Simulation summary

[HSE] orthorhombic CrMoAs2 (space group Pmc21), under 8 GPa pressure: cell volume per atom = 14 Å³ per atom
[r²SCAN] CaLa2CoBi (space group Imma), -1% biaxial strain in the (001) plane: cell volume per atom = 29 Å³ per atom
[r²SCAN] trigonal Sr3Pb3N2Bi2 (space group P-3m1), under 2 GPa pressure: cell volume per atom = 27 Å³ per atom
[MACE-MPA-0 (machine-learned potential)] rhombohedral HfZr7C4As (space group R3m): cell volume per atom = 18 Å³ per atom
[r²SCAN] tetragonal BaSrFe2O6 (space group P4/mmm): cell volume per atom = 12 Å³ per atom
[GGA-PBEsol] trigonal Mg2Hg4SSe5 (space group P3m1): cell volume per atom = 27 Å³ per atom
[GGA-PBEsol] hexagonal Ti2Cd (space group P63/mmc): cell volume per atom = 18 Å³ per atom; vs lab value: Ti2Cd (I4/mmm): volume 18.36 Å³/atom (diffraction)
[r²SCAN] HfSi3C4 (space group P-43m), Imm2 order with 50% unlike pairs: cell volume per atom = 12 Å³ per atom
[PET-MAD-S 1.6 (machine-learned potential)] tetragonal strontium hafnium oxide, uniaxial strain ε = +0.75% along [110]: cell volume per atom = 14 Å³ per atom
[GGA-PBEsol] alpha-quartz silicon(IV) oxide (space group P3221): cell volume per atom = 13 Å³ per atom; vs lab value: volume 12.55 Å³/atom (diffraction)
[r²SCAN+D3(BJ)] monoclinic Mo4SSe6Te (space group Cm): cell volume per atom = 21 Å³ per atom
[HSE] rhombohedral Y2IrPd3 (space group R-3m): cell volume per atom = 18 Å³ per atom